Computed values

Al2Mg2S3Te2 in P-3m1, trigonal
functional: r2SCAN+D3(BJ)
remark: without LO-TO splitting
maximum zone-center phonon frequency (no LO-TO splitting): 576 1/cm

GaScN2 in R-3m, rhombohedral, under uniaxial strain of -1% in the [0001] direction
functional: r2SCAN+rVV10
strain energy per atom: 1.438 meV atom⁻¹
stress along the uniaxial loading direction (positive for tension): -4.277 GPa

chalcopyrite MgSiN2 in I-42d, +4.5% uniaxial strain along [110]
functional: PBEsol0
calculated smallest direct gap: 5.565 eV
measured: MgSiN2 (Pna21): smallest direct gap = 6.35 eV (film, optical transmittance)

Sn2SrTe3 in P-3m1, trigonal
functional: PET-OMAD-S (machine-learned potential)
remark: without LO-TO splitting
maximum zone-center phonon frequency (no LO-TO splitting): 136 1/cm